Simulation summary

rigid-ion Morse (force field) predicts that ZnSnO3 in Pnma has a volume of 11.0 A^3/atom.
PET-OMAD-S (machine-learned potential) gives Pb2SnNb3O9 in P-3m1 a volume of 13.2 A^3/atom.
DFT (PBE) gives Ba3ZrTi2O9 in Cmmm a volume of 13.8 A^3/atom.
PET-MAD-S 1.6 (machine-learned potential) gives SnSi6Ge7 in R3m a volume of 22.4 A^3/atom.
In the lab, SiC (R3m) shows a volume of 10.33 Å³/atom (diffraction). SCAN gives rock salt SiC a volume of 8.2 A^3/atom.
CHGNet 0.3.0 (machine-learned potential) predicts that YTi4Cu3O12 in Im-3 has a volume of 10.4 A^3/atom.
PET-OMAD-S+D3(BJ) (machine-learned potential) gives wurtzite AlP a volume of 20.0 A^3/atom.
GFN1-xTB (tight binding) gives Co3NiSi8 in Pm-3m ([110] axis strained uniaxially by +2%) a volume of 14.0 A^3/atom.
DFT (PBEsol) predicts that SiGeO4 in P21 has a volume of 15.6 A^3/atom.
DFT (PBEsol) predicts that In8GeSiO16 in P-1 (under 6 GPa) has a volume of 12.3 A^3/atom.
RPBE predicts that Hf2Cd in I4/mmm has a volume of 22.6 A^3/atom.
PBE+D3(BJ) gives P4S3Se3 in Cm a volume of 19.9 A^3/atom.
When MgAu (Pm-3m) is measured, the volume is 17.31 Å³/atom (diffraction). DFT (PBEsol) predicts that CsCl-type MgAu has a volume of 17.3 A^3/atom.
DFT (PBEsol) gives ZrVIrSi2 in I-4m2 a volume of 15.5 A^3/atom.
r2SCAN meta-GGA gives InGa2AlSb4 in P1 a volume of 30.5 A^3/atom.
DFT (PBEsol) gives Ti2TaVS8 in Cmm2 (+1% equibiaxial strain in (100)) a volume of 19.0 A^3/atom.
PET-OMat-S (machine-learned potential) predicts that HfZrNi2Al2 in Amm2 (+1% equibiaxial strain in (001)) has a volume of 16.0 A^3/atom.
PET-OMat-S (machine-learned potential) predicts that Ag3BiS3 in R3c has a volume of 23.7 A^3/atom.
PBEsol+D3(BJ) predicts that Ag2AlGaS4 in I-4 has a volume of 20.2 A^3/atom.
DFT (PBEsol) predicts that Y3C2I in P-3m1 has a volume of 20.2 A^3/atom.
Experiment gives Ca3SnO (Pm-3m) a volume of 22.59 Å³/atom (diffraction). r2SCAN meta-GGA gives inverse perovskite Ca3SnO a volume of 22.5 A^3/atom.
DFT (PBE) predicts that Li2Sn2O5 in Ccc2 has a volume of 15.8 A^3/atom.
DFT (PBE) gives Cd5ZnTe6 in C2/m a volume of 29.2 A^3/atom.
CHGNet 0.3.0 (machine-learned potential) gives Mn2AlO4 in Imma (+1.5% equibiaxial strain in (001)) a volume of 11.1 A^3/atom.
DFT (PBE) predicts that AlGe2TaO6 in Fm-3m (under 8 GPa) has a volume of 11.1 A^3/atom.
MACE-MPA-0 (machine-learned potential) predicts that Au2ZnSnTe4 in I-42m has a volume of 32.8 A^3/atom.
Measurements on unstrained InSb (F-43m) find a volume of 34.12 Å³/atom (diffraction). optB88-vdW gives zinc blende InSb ([001] axis strained uniaxially by -1%) a volume of 36.7 A^3/atom.
RPBE gives TiMoN in P3m1 a volume of 12.5 A^3/atom.
SevenNet-l3i5 (machine-learned potential) predicts that CoAgBr2 in R3m has a volume of 26.3 A^3/atom.
In the lab, MgS (Fm-3m) shows a volume of 17.61 Å³/atom (diffraction). PBE+D3(BJ) predicts that B1 MgS has a volume of 17.1 A^3/atom.
DFT (PBEsol) gives TiPdCo2Si4 in Pm (under 8 GPa) a volume of 12.1 A^3/atom.
MACE-MPA-0 (machine-learned potential) predicts that InB3O6 in C2 has a volume of 12.5 A^3/atom.